| Compound | Symmetry | System | measured | Functional | Remark | Result |
|---|---|---|---|---|---|---|
| AlGe2TaO6 | Fm-3m | at 8 GPa | - | mBJ | - | calculated band gap 2.8 eV |
| δ3-MoN | - | - | MoN (phase not stated): formation enthalpy -70 kJ/mol | DFT (PBE) | - | formation energy -0.4 eV per atom |
| Pb₂HfRuO₆ | No. 123 | at 9 GPa | - | DFT (PBE) | - | lattice constant a 4.009 Å; lattice constant c 8.041 Å; density 10.15 g/cm³; mean distance to the nearest neighbour 2.150 Å; shortest distance from Ru to its first shell of neighbours 1.960 Å; longest distance from Ru to its first shell of neighbours 2.004 Å |
| EuNiPdAl₉ | No. 187 | - | - | SevenNet-l3i5 (machine-learned potential) | - | elastic constant C44 27.51 GPa; Poisson's ratio (Hill average) 0.369; longitudinal speed of sound in a polycrystal 5.226 km/s; transverse speed of sound in a polycrystal 2.384 km/s; elastic Debye temperature 304.0 K |
| Fe₃Co₂Mn | No. 164 | -1% biaxial strain in the (10-10) plane | - | DFT (LDA) | - | magnetic moment 2.0 μB per atom |
| BiScO3 | R3c | - | - | DFT (PBEsol) | - | density 7.463 g/cm³; mean distance to the nearest neighbour 2.104 Å; lattice constant a 5.707 Å; lattice constant c 14.29 Å; shortest distance from Bi to another atom 2.321 Å |
| rutile GeO2 | P42/mnm | -2% uniaxial strain along [100] | unstrained GeO2 (rutile, P42/mnm): band gap 4.6 eV | mBJ | - | calculated smallest direct gap 3.613 eV |
| Co3IrSi4 | R3 | - | - | DFT (PBEsol) | - | elastic constant C44 105.7 GPa; Poisson's ratio (Hill average) 0.311; longitudinal speed of sound in a polycrystal 6.634 km/s; transverse speed of sound in a polycrystal 3.472 km/s; elastic Debye temperature 515.3 K |
| ZnSiO₃ | No. 72 | -2% biaxial strain in the (100) plane | unstrained ZnSiO3 (C2/c): volume 11.05 Å³/atom (diffraction) | MACE-MPA-0 (machine-learned potential) | - | volume 14 Å³ per atom |
| ordered Al₂Se₁.₅Te₁.₅ | No. 10 | -0.5% biaxial strain in the (001) plane | - | PBE+D3(BJ) | - | lattice constant a 6.597 Å; lattice constant b 3.745 Å; lattice constant c 9.671 Å; density 5.057 g/cm³; mean distance to the nearest neighbour 2.567 Å; shortest distance from Se to its first shell of neighbours 2.443 Å |
| Ge3Si3N8 | P-6 | -2.25% biaxial strain in the (0001) plane | - | mBJ | - | electron effective mass 0.41 electron masses |
| ordered In₀.₅Ga₀.₅As | No. 1 | - | - | DFT (PBE) | - | volume 27 Å³ per atom |
| InTe-I | - | +4.5% shear strain between [001] and [100] | - | DFT (PBEsol) | - | energy relative to the unstrained cell 3.582 meV/atom; shear stress 0.825 GPa |
| ordered Si₀.₅Ge₀.₅ | No. 156 | at 2 GPa | - | DFT (PBE) | - | electron effective mass 0.22 electron masses |
| MgZn₅O₆ | No. 8 | -2.4% biaxial strain in the (001) plane | - | SevenNet-0 (machine-learned potential) | - | volume 12 Å³ per atom |
| Ga2BP3 | Imm2 | +3% biaxial strain in the (001) plane, other dimensions held | - | DFT (PBEsol) | doubtful | static dielectric constant 13 |
| Ga₂SeTe₂ | - | 2D sheet | - | DFT (PBE) | - | work function 5.1 eV |
| Ga3AlO6 | Cm | -1.5% biaxial strain in the (010) plane | - | DFT (LDA) | doubtful | hole mass (harmonic mean over directions) 0.873 m_e |
| MgPbO₃ | No. 221 | - | - | MACE-MPA-0 (machine-learned potential) | - | lowest optical phonon at the zone centre (negative if imaginary) -234.7 cm⁻¹ |
| CdSiN₂ | No. 156 | - | - | PET-OMAD-S (machine-learned potential) | - | elastic constant C44 49.72 GPa; Poisson's ratio (Hill average) 0.311; longitudinal speed of sound in a polycrystal 6.487 km/s; transverse speed of sound in a polycrystal 3.395 km/s; elastic Debye temperature 493.4 K |
| Cu | Im-3m | - | - | DFT (LDA) | - | density of states within about 0.2 eV of the Fermi level 0.295 states/eV per atom; mean Fermi velocity 11.12 10⁵ m/s |
| Cu4PdNiSn2 | Pmm2 | -2% biaxial strain in the (001) plane | - | DFT (r2SCAN) | - | volume 14 Å³ per atom |
| Ga₃PAs₂ | No. 8 | +2.4% uniaxial strain along [001] | - | PBE+D3(BJ) | - | hole mass (harmonic mean over directions) 0.130 m_e; energy relative to the unstrained cell 3.813 meV/atom; uniaxial stress, positive in tension 2.324 GPa |
| Mg₃Zn₃W₂N₈ | No. 6 | -1.5% biaxial strain in the (001) plane | - | SevenNet-l3i5 (machine-learned potential) | - | energy relative to the unstrained cell 3.221 meV/atom; mean in-plane stress, positive in tension -2.664 GPa |
| cubic perovskite CsHgF₃ | No. 221 | +1% biaxial strain in the (001) plane | unstrained CsHgF3 (Pm-3m): volume 19.09 Å³/atom (diffraction) | PBE+D3(BJ) | - | volume 20 Å³ per atom |
| epsilon-Ti₂N | - | - | volume 12.37 Å³/atom (diffraction) | MACE-MPA-0 (machine-learned potential) | - | volume 12 Å³ per atom |
| LiHg2Si2 | P4/mbm | - | - | rSCAN | - | density of states within about 0.2 eV of the Fermi level 0.366 states/eV per atom |
| C | Fd-3m | - | shear modulus 511.1 GPa (diamond, single crystal, unrelaxed, resolved on {111}<110> slip system, from measured elastic constants), Young's modulus 1000 GPa (diamond, 298 K), C11 1076.4 GPa (cubic, 298 K), C12 125 GPa (diamond, 300 K), C44 576 GPa (cubic, single crystal) | GFN1-xTB (tight binding) | - | shear modulus (Hill average) 508.3 GPa; Young's modulus (Hill average) 1155 GPa; elastic constant C11 1068 GPa; elastic constant C12 261.2 GPa; elastic constant C44 593.2 GPa |
| MoReS₄ | No. 164 | - | - | DFT (LDA) | doubtful: it includes the strain energy of another functional's geometry | formation energy -0.8 eV per atom |
| ordered Sn₀.₁Si₀.₄Ge₀.₅ | No. 82 | +0.5% uniaxial strain along [001] | - | DFT (r2SCAN) | - | electron effective mass 0.26 electron masses |
| Hf3MoSi4 | Pm | - | - | PET-OMat-S (machine-learned potential) | - | formation energy -0.7 eV per atom |
| LiTl3Ga3Bi | P4mm | - | - | DFT (PBEsol) | doubtful | density of states within about 0.2 eV of the Fermi level 0.258 states/eV per atom |